Ruddlesden-Popper dibarium stannate (I4/mmm) by PBE -> a-axis length 4.210 Å, c-axis lattice parameter 13.40 Å, crystal density 6.395 g/cc, ⟨d_NN⟩ 2.256 Å, shortest Sn–X distance (X in the first shell) 2.085 Å, longest center-to-vertex distance in the Sn coordination polyhedron 2.105 Å; vs observed: a = 4.14, c = 13.295 Å (K2MgF4 type); Ba2SnO4 (I4/mmm): density 6.4 g/cm³ (nanostructure, experimental, nanocrystalline powder, hydrostatic in toluene)
strontium iron niobate (Sr2FeNbO6) (P4/mmm) by HSEsol -> maximum atom-resolved spin moment 4.238 Bohr magnetons
LiSbS2 (R-3m), uniaxial strain ε = +2% along [11-20] by GW (G0W0@PBEsol) -> calculated direct band gap 1.402 eV
ordered Hf0.5Ti0.5S2 (P-4m2) by MACE-MPA-0 (machine-learned potential) (remark: without LO-TO splitting) -> top zone-centre optical mode 329 cm-1
Sc2MgO4 (Fd-3m) by PBE -> atomic volume 12.3 A^3/atom
HfAl2BaO6 (P4/mmm) by HSE06@PBE -> calculated direct band gap 4.326 eV
SnSi2Ge3 (C2221) by PBEsol -> heat of formation 0.05 eV/atom
MnSrSi2 (I4/mmm), at 4 gigapascals by LDA -> net magnetization 0.47 μ_B/atom
TiAg (P-6m2) by r2SCAN -> atomic volume 17.0 A^3/atom; vs observed: TiAg (P4/mmm): volume 17.17 Å³/atom (diffraction)
SnGeSb4Se8 (Cm) by PBEsol -> a-axis length 12.78 Å, length of lattice vector b 5.680 Å, c-axis lattice parameter 11.48 Å, crystal density 5.760 g/cc, ⟨d_NN⟩ 2.685 Å, angle between the a and c axes of the conventional cell 115.0 degrees
molybdenum diboride (MoB2) (P63/mmc) by PET-OMAD-S (machine-learned potential) -> atomic volume 9.3 A^3/atom; vs observed: MoB2 (P6/mmm): volume 8.27 Å³/atom (diffraction)
silicon(IV) oxide (SiO2) (P6222), biaxially strained by -3% in the (11-20) plane by PBE -> a-axis length 5.058 Å, c-axis lattice parameter 5.444 Å, crystal density 2.410 g/cc, ⟨d_NN⟩ 1.621 Å, shortest O–X distance (X in the first shell) 1.618 Å, longest center-to-vertex distance in the O coordination polyhedron 1.629 Å; vs observed: unstrained SiO2 (β-quartz, P6222): a = 5, c = 5.5 Å, density 2533 kg/m³ (high-temperature phase)
cobalt(II) tantalate (CoTa2O6) (P42/mnm) by PBEsol -> crystal density 8.438 g/cc, ⟨d_NN⟩ 1.990 Å, a-axis length 4.753 Å, c-axis lattice parameter 9.003 Å, average of the 6 shortest interatomic distances from the Co site 2.075 Å; vs observed: a = 4.736, c = 9.173 Å (powder X-ray diffraction at room temperature)
NbAg2KS4 (I-42m) by PET-OMAD-S (machine-learned potential) (remark: doubtful: it relaxed to a cell whose proportions differ from the given one's by over 8%) -> atomic volume 23.9 A^3/atom
Sb2Os2O7 (Fd-3m) by r2SCAN -> atomic volume 12.0 A^3/atom
GaBN2 (P-6m2) by SCAN (remark: doubtful) -> hole effective mass (harmonic mean over directions) 0.503 m_e